DFT results

| Formula | Space group | System | Method | Remark | Result | measured |
|---|---|---|---|---|---|---|
| Ba2 Ca1 S6 Ta1 | C2/m | - | DFT (PBEsol) | - | atomic volume 25 Å³/atom | - |
| Ca1 Ge1 O5 Zr1 | C2/c | (001) in-plane biaxial strain of -1.6% | DFT (PBEsol) | - | lowest optical phonon frequency at Γ (imaginary shown as negative) -54.77 cm-1; mean electronic dielectric constant ε_∞ 3.964; directionally averaged long-wavelength refractive index 1.991 | - |
| La3As2O | Immm | - | HISS | - | lowest optical phonon frequency at Γ (imaginary shown as negative) -109.1 cm-1 | - |
| Bi2 N1 | R-3m | - | vdW-DF-cx | - | average DOS within approximately ±0.2 eV of the Fermi level 0.525 states/eV per atom | - |
| Hf8CN | Fm-3m | - | SevenNet-l3i5 (machine-learned potential) | - | polycrystalline longitudinal elastic wave velocity v_l 3.511 km/s; polycrystalline shear wave velocity 1.639 km/s; elastic Debye temperature θ_D 207.3 K | - |
| Au2 Mo1 | Fd-3m | - | EAM (force field) | - | atomic volume 17 Å³/atom | - |
| osbornite (titanium mononitride) | - | - | PET-OMAD-S (machine-learned potential) | - | modulus of rigidity (Hill average) 166.3 GPa; modulus of elasticity (Hill average) 417.1 GPa; single-crystal elastic constant C11 594.8 GPa; single-crystal elastic constant C12 126.8 GPa; single-crystal elastic constant C44 131.9 GPa; largest normal-mode wavenumber at the simulation cell's Brillouin-zone center 575.6 cm-1 | shear modulus = 210 GPa (polycrystal, 298 K), Young's modulus = 450 GPa (298 K), C11 = 625 GPa (cubic), C12 = 171 GPa (cubic), C44 = 163 GPa (cubic) |
| O3 Pb1 Ta1 | Pm-3m | - | r2SCAN meta-GGA | - | density ρ 10.87 g/cc; mean NN distance 2.195 Å; unit-cell edge length a 4.054 Å; mean bond length between the Ta site and its 6 nearest neighbours 2.027 Å | - |
| Ag2 Cs1 Na1 Se2 | P-3m1 | - | HSE06 hybrid DFT | - | calculated E_gap 1.1 eV | - |
| Cr1 O3 Zn1 | R-3 | - | AM05 | - | magnetization M 0.4 μB per atom | - |
| Hf1 Pt1 | Pmma | - | r2SCAN meta-GGA | - | density ρ 16.96 g/cc; mean NN distance 2.807 Å; unit-cell edge length a 4.527 Å; b-axis lattice constant 3.205 Å; lattice parameter c 5.041 Å; mean bond length between the Hf site and its 12 nearest neighbours 3.002 Å | - |
| Rh1 Ti3 | Pm-3m | - | LDA+SOC | - | average DOS within approximately ±0.2 eV of the Fermi level 1.856 states/eV per atom | - |
| O8 Si2 Ta1 Y1 | I-4m2 | - | r2SCAN meta-GGA | - | calculated E_gap 3.9 eV | - |
| coesite (SiO2) | C2/c | - | DFT (PBEsol) | - | mean electronic dielectric constant ε_∞ 2.681; directionally averaged long-wavelength refractive index 1.637 | refractive index = 1.599 (coesite, monoclinic, at 589 nm); SiO2 (phase not stated): electronic permittivity = 2.3 (square of refractive index) |
| In2 S1 Si1 Te2 | Fmm2 | - | DFT-LDA | - | average DOS within approximately ±0.4 eV of the Fermi level 0.440 states/eV per atom | - |
| Al1 As4 B1 In2 | Amm2 | external pressure of 4 GPa | DFT (PBEsol) | - | atomic volume 22 Å³/atom | - |
| Cu2 Mg1 O3 | Pmmn | - | AM05+U | - | atomic volume 10 Å³/atom | volume = 9.94 Å³/atom (diffraction) |
| Cd1 Cs1 La1 Te3 | Cmcm | - | DFT (PBEsol) | - | mean electronic dielectric constant ε_∞ 6.606; directionally averaged long-wavelength refractive index 2.570 | - |
| Cu1 Hf1 Sc2 | P4/mmm | -1% strain applied along the [001] axis | BEEF-vdW | without LO-TO splitting | highest phonon wavenumber at q = 0 (without LO–TO splitting) 184 cm-1 | - |
| S2 Se1 Te1 Ti2 | P3m1 | - | rVV10 | - | lowest optical phonon frequency at Γ (imaginary shown as negative) 26.40 cm-1 | - |
| Be1 Ca1 O4 Zn2 | I-42m | - | SevenNet-l3i5 (machine-learned potential) | - | single-crystal elastic constant C44 75.36 GPa; Hill-averaged Poisson ratio 0.337; polycrystalline longitudinal elastic wave velocity v_l 5.558 km/s; polycrystalline shear wave velocity 2.759 km/s; elastic Debye temperature θ_D 411.1 K | - |
| Au1 Cu1 Ge1 Hg1 S4 | I-4 | keeping the AuCuHgSiS4 lattice | DFT (PBEsol) | - | calculated E_gap 0.0 eV | - |
| RbCsPtC2 | P3m1 | - | PET-MAD-S 1.6 (machine-learned potential) | - | bulk elastic modulus 39 GPa | - |
| Cs1 Na1 O4 Os1 | I-4 | - | DFT (PBEsol) | - | calculated smallest direct gap 1.293 eV | - |
| In1 Sn2 Zr1 | P4/mmm | - | DFT-LDA | - | atomic volume 22 Å³/atom | - |
| Rb2BiSbO4 | C2 | - | DFT (PBEsol) | - | static dielectric constant ε_0 11 | - |
| Al3 In1 Sb5 Sc1 | Imm2 | - | r2SCAN meta-GGA | - | formation energy per atom -0.3 eV per atom | - |
| Ga5As3Sb2 | Imm2 | - | BEEF-vdW | - | formation energy per atom -0.3 eV per atom | - |
| Ag2 Br2 Hg1 I2 | P1 | - | HSE03+SOC | - | calculated E_gap 2.0 eV | - |
| Au1 C2 Rb1 | P4/mmm | - | DFT (PBEsol) | - | atomic volume 26 Å³/atom | - |
| Al1 Cu1 Ga1 Ti1 | Pmmm | - | PET-MAD-S 1.6 (machine-learned potential) | - | lowest optical phonon frequency at Γ (imaginary shown as negative) 133.1 cm-1 | - |
| Ag4 Cu1 In3 | P-6m2 | - | PET-OMat-S (machine-learned potential) | without LO-TO splitting | highest phonon wavenumber at q = 0 (without LO–TO splitting) 190 cm-1 | - |